First-principles data

crystal, space group, theory, volume [Å³ per atom], measured
AlB2-type MoB₂, -, r2SCAN meta-GGA, 8.7, volume 8.14 Å³/atom (diffraction)
La₂MoO₆, P3̄, r2SCAN meta-GGA, 12.6, La2MoO6 (I-42m): volume 14.85 Å³/atom (diffraction)